First-principles data

Task: estimate the r2SCAN+rVV10 result for CrSeI (P21/m).
Answer: lattice parameter a 6.501 Å, lattice constant b 3.760 Å and cell parameter along the c axis 6.609 Å

Q: What does r²SCAN give for Hg substituting for Au in Cs4AuH3 (Pmmm) (1 in 4)?
A: The lattice parameter a is 4.547 Å, the lattice constant b is 6.791 Å, the cell parameter along the c axis is 9.700 Å, the average of the 6 shortest interatomic distances from the doping site is 3.634 Å and the volume change per atom is 0.152 %.

Q: What does HSE06 give for Mg2GeO4 (Cmc2_1, No. 36)?
A: The lattice parameter a is 2.854 Å, the lattice constant b is 9.587 Å, the cell parameter along the c axis is 9.565 Å, the calculated density is 4.701 g cm⁻³, the average nearest-neighbor distance ⟨dNN⟩ is 1.921 Å and the mean bond length at the Ge site for 6-fold coordination is 1.914 Å.
In experiments on Mg2GeO4 (orthorhombic, Pnma), the density is 4.02 g/cm³.

Task: estimate the r²SCAN result for ZrNbRu2 (Fm-3m, No. 225).
Answer: lattice parameter a 6.413 Å, calculated density 9.729 g cm⁻³, average nearest-neighbor distance ⟨dNN⟩ 2.777 Å and minimum interatomic distance 2.777 Å

Task: estimate the GGA-PBEsol result for EuAgSeF (P4/nmm, No. 129).
Answer: lattice parameter a 4.062 Å, cell parameter along the c axis 9.108 Å, calculated density 7.907 g cm⁻³, average nearest-neighbor distance ⟨dNN⟩ 2.619 Å and minimum interatomic distance 2.482 Å
When it is measured, a = 4.154 Å (powder, Rietveld refinement).

Q: What does r²SCAN give for Ti3Pd3Ge2Si (P-62m, No. 189)?
A: The lattice parameter a is 6.564 Å, the cell parameter along the c axis is 3.678 Å, the calculated density is 7.698 g cm⁻³, the average nearest-neighbor distance ⟨dNN⟩ is 2.551 Å and the mean bond length at the Pd site for 4-fold coordination is 2.486 Å.

Q: What does r²SCAN give for Bi substituting for Ge in Pd6Cu2Ge (C2/m) (1 in 4)?
A: The lattice parameter a is 8.332 Å, the lattice constant b is 4.017 Å, the cell parameter along the c axis is 7.972 Å, the average of the 12 shortest interatomic distances from the doping site is 2.828 Å and the volume change per atom is 2.013 %.

Task: estimate the r²SCAN result for Cl_O (next to 1 V) in FeVO4 (Imma, No. 74) (1/16 substitution).
Answer: lattice parameter a 6.040 Å, lattice constant b 6.127 Å, cell parameter along the c axis 7.011 Å, average nearest-neighbor distance at the doped site 2.314 Å and volume change per atom 4.769 %

Q: What does r²SCAN give for MgY2O4 (Imma)?
A: The lattice parameter a is 6.576 Å, the lattice constant b is 6.681 Å and the cell parameter along the c axis is 8.910 Å.

Task: estimate the r²SCAN result for Zn substituting for Co in LaIrCoSi2 (I-4m2) (1 in 5).
Answer: lattice parameter a 4.066 Å, cell parameter along the c axis 10.35 Å, average of the 4 shortest interatomic distances from the doping site 2.482 Å and volume change per atom 1.092 %

Task: estimate the r²SCAN result for Pd_Pt in PtAg2Cu3 (Cm, No. 8) (1/9 substitution).
Answer: lattice parameter a 4.729 Å, lattice constant b 2.729 Å, cell parameter along the c axis 13.28 Å, average of the 12 shortest interatomic distances from the doping site 2.756 Å and volume change per atom -0.041 %

Task: estimate the r2SCAN+D3(BJ) result for S_Te in Nb3Te2 (I4/mmm, No. 139) (1/10 substitution).
Answer: lattice parameter a 3.475 Å, cell parameter along the c axis 18.12 Å, average of the 5 shortest interatomic distances from the doping site 2.586 Å and volume change per atom -1.548 %

Q: What does r²SCAN give for I substituting for S in famatinite Cu3SbS4 (I-42m) (1 in 16)?
A: The lattice parameter a is 5.426 Å, the cell parameter along the c axis is 10.87 Å, the average of the 4 shortest interatomic distances from the doping site is 2.802 Å and the volume change per atom is 3.261 %.

Q: What does GGA-PBEsol give for Mo_Ti in TiS2 (I4_1/amd, No. 141) (1/8 substitution)?
A: The lattice parameter a is 6.764 Å, the cell parameter along the c axis is 9.546 Å, the average of the 6 shortest interatomic distances from the doping site is 2.405 Å and the volume change per atom is -1.829 %.

Q: What does GGA-PBEsol give for BaSiTe3 (P-1, No. 2)?
A: The lattice parameter a is 5.678 Å, the lattice constant b is 7.778 Å, the cell parameter along the c axis is 8.022 Å, the calculated density is 5.227 g cm⁻³, the average nearest-neighbor distance ⟨dNN⟩ is 2.695 Å and the mean bond length at the Si site for 4-fold coordination is 2.520 Å.

Task: estimate the r²SCAN result for Bi_Sn (site 1 of 2) in SnGe5 (P3m1, No. 156) (1/8 substitution).
Answer: lattice parameter a 4.127 Å, cell parameter along the c axis 20.41 Å, average of the 4 shortest interatomic distances from the doping site 2.723 Å and volume change per atom 0.960 %

Q: What does r²SCAN give for Sr2MgGa3Al4 (C222, No. 21)?
A: The lattice parameter a is 6.225 Å, the lattice constant b is 6.229 Å and the cell parameter along the c axis is 11.30 Å.

Q: What does r²SCAN give for Hg_Zn (site 4 of 4) in MgCdZn4Te6 (P3m1, No. 156) (1/12 substitution)?
A: The lattice parameter a is 4.426 Å, the cell parameter along the c axis is 21.82 Å, the average of the 4 shortest interatomic distances from the doping site is 2.834 Å and the volume change per atom is 1.201 %.

Q: What does r²SCAN give for Tl2CdGeS4 (I-42m, No. 121)?
A: The lattice parameter a is 7.830 Å, the cell parameter along the c axis is 6.577 Å, the calculated density is 5.947 g cm⁻³, the average nearest-neighbor distance ⟨dNN⟩ is 2.537 Å and the minimum interatomic distance is 2.239 Å.

Task: estimate the r2SCAN+D3(BJ) result for Ta6S11Br (P31m, No. 157) (pair arrangement: intermediate).
Answer: lattice parameter a 5.811 Å, cell parameter along the c axis 24.15 Å and minimum Br–Br separation 6.063 Å

Task: estimate the r²SCAN result for O substituting for N (site 2 of 2) in Ti8Al2C3N3 (P-3m1) (16.7% O).
Answer: lattice parameter a 3.032 Å, cell parameter along the c axis 23.45 Å, average of the 6 shortest interatomic distances from the doping site 2.145 Å and volume change per atom 0.104 %

Q: What does HSE06 give for CdHg2ZnTe4 (P-4m2)?
A: The lattice parameter a is 4.559 Å and the cell parameter along the c axis is 12.93 Å.

Task: estimate the r²SCAN result for Ta_Nb in Nb2Ru6B (Fm-3m, No. 225) (1/8 substitution).
Answer: lattice parameter a 7.900 Å, average of the 12 shortest interatomic distances from the doping site 2.792 Å and volume change per atom -0.016 %

Q: What does r²SCAN give for Co_Cr in C15 TiCr2 (6.25% Co doping)?
A: The lattice parameter a is 6.809 Å, the average of the 6 shortest interatomic distances from the doping site is 2.421 Å and the volume change per atom is -0.608 %.

Q: What does r2SCAN+D3(BJ) give for HgO (C2/c, No. 15)?
A: The lattice parameter a is 6.359 Å, the lattice constant b is 3.519 Å, the cell parameter along the c axis is 6.566 Å, the calculated density is 11.07 g cm⁻³, the average nearest-neighbor distance ⟨dNN⟩ is 2.060 Å and the mean bond length at the Hg site for 2-fold coordination is 2.060 Å.
In experiments on HgO (montroydite, Pnma), the density is 11.23 g/cm³ (specific gravity).

Q: What does r²SCAN give for Cd2SSe (Pmm2, No. 25)?
A: The lattice parameter a is 4.248 Å, the lattice constant b is 12.77 Å and the cell parameter along the c axis is 5.997 Å.

Task: estimate the r²SCAN result for Ru_In in blue gold (AuIn2) (12.5% Ru doping).
Answer: lattice parameter a 6.484 Å, average of the 4 shortest interatomic distances from the doping site 2.747 Å and volume change per atom -3.680 %

Q: What does r²SCAN give for Y2ZrN3 (P-3m1, No. 164)?
A: The lattice parameter a is 3.367 Å, the cell parameter along the c axis is 8.319 Å, the calculated density is 6.325 g cm⁻³, the average nearest-neighbor distance ⟨dNN⟩ is 2.358 Å and the minimum interatomic distance is 2.315 Å.

Q: What does HSE06 give for Sb3O4Cl (P2/c)?
A: The lattice parameter a is 9.751 Å, the lattice constant b is 5.403 Å and the cell parameter along the c axis is 5.665 Å.

Task: estimate the HSE06+D3 result for Ag2HfCl6 (P-31m, No. 162).
Answer: lattice parameter a 6.749 Å, cell parameter along the c axis 6.008 Å, calculated density 4.253 g cm⁻³, average nearest-neighbor distance ⟨dNN⟩ 2.527 Å and mean interlayer distance 6.008 Å

Q: What does HSE06 give for Ta_Nb in ZrNb3O6 (R-3, No. 148) (1/12 substitution)?
A: The lattice parameter a is 8.154 Å, the cell parameter along the c axis is 14.51 Å, the average of the 5 shortest interatomic distances from the doping site is 2.113 Å and the volume change per atom is 0.032 %.

Q: What does r²SCAN give for Re_Co in PtCoO2 (R-3m, No. 166) (1/7 substitution)?
A: The lattice parameter a is 2.863 Å, the cell parameter along the c axis is 18.01 Å, the average of the 6 shortest interatomic distances from the doping site is 2.014 Å and the volume change per atom is 3.734 %.